Simulation summary

HSE06 hybrid DFT predicts that Nb substituting for Si (6-fold site) in γ-Si3N4 [Fd-3m] (16.7% Nb) (remark: doubtful: a hybrid seldom loses a moment, so this one has probably kept a false state from its start) has a theoretical maximum gap around the Fermi energy of 1.376 eV, a theoretical energy gap between occupied and unoccupied states of 0.000 eV, a total spin magnetic moment of the cell of 0.111 Bohr magnetons and a highest spin moment of any atom of 0.082 Bohr magnetons. Experiment gives undoped Si3N4 (cubic spinel, Fd-3m) a band gap of 4.8 eV (powder, soft X-ray absorption and emission spectroscopy).